InGa2AlTe4 (P3m1) was studied in PET-OMat-S+D3(BJ) (machine-learned potential), where its atomic volume equals 31.2 Å^3/atom.
NbP (I41md) (+1% biaxial strain in the (001) plane) was studied in PET-MAD-S 1.6+D3(BJ) (machine-learned potential), where its atomic volume equals 15.9 Å^3/atom.
LaGaO3 (Imma) (+0.75% uniaxial strain along [001]) was studied in MACE-MPA-0+D3(BJ) (machine-learned potential), where its atomic volume equals 11.9 Å^3/atom. In experiments on unstrained LaGaO3 (Pnma), the volume is 11.74 Å³/atom (diffraction).
Within PET-OMAD-S+D3(BJ) (machine-learned potential), Li2TaNbO6 (R3) (+1.5% uniaxial strain along [1-100]) is found to have an atomic volume of 10.3 Å^3/atom.
Within GGA-PBEsol, Li2SrCdSb2 (Pmc21) is found to have an atomic volume of 25.3 Å^3/atom.
Within GGA-PBEsol, AsB3O6 (#5) (+2% [001] uniaxial strain) is found to have an atomic volume of 11.1 Å^3/atom.
GdZnPO (R-3m) was studied in GGA-PBEsol, where its atomic volume equals 16.4 Å^3/atom.
Within GGA-PBEsol, ordered Na1.5Li0.5ZnS2 (#44) (pressurized to 5 GPa) is found to have an atomic volume of 17.3 Å^3/atom.
ZrSiO4 (R-3m) was studied in rigid-ion Morse (force field), where its atomic volume equals 9.7 Å^3/atom. In experiments on ZrSiO4 (I41/amd), the volume is 10.91 Å³/atom (diffraction).
europium zinc silicide (EuZnSi) (#71) (under biaxial strain of +0.8% in the (100) plane) was studied in PET-OMat-S (machine-learned potential), where its atomic volume equals 22.4 Å^3/atom. Experiment gives unstrained EuZnSi (P63/mmc) a volume of 23.02 Å³/atom (diffraction).
Within PET-OMAD-S+D3(BJ) (machine-learned potential), lead cadmium telluride (PbCdTe2) (#156) (pressurized to 1 GPa) is found to have an atomic volume of 37.2 Å^3/atom.
Within r2SCAN meta-GGA, rock-salt ClLi (#225) (under biaxial strain of +1% in the (110) plane) is found to have an atomic volume of 16.9 Å^3/atom. As measured, unstrained ClLi (Fm-3m) has a volume of 17.00 Å³/atom (diffraction).
Within GGA-PBEsol, ordered CdSe0.5Te0.5 (#160) is found to have an atomic volume of 31.2 Å^3/atom.
Within GGA-PBEsol, copper sulfide (Cu2S) (#224) (under biaxial strain of +3% in the (001) plane) is found to have an atomic volume of 19.5 Å^3/atom. Measurements on unstrained Cu2S (P43212) find a volume of 15.02 Å³/atom (diffraction).
Within EAM (force field), Fe9PtPd2 (Cmmm) is found to have an atomic volume of 12.4 Å^3/atom.
Within PET-OMat-S (machine-learned potential), PdAuSn2 (P-3m1) (-0.75% uniaxial strain along [0001]) is found to have an atomic volume of 22.1 Å^3/atom.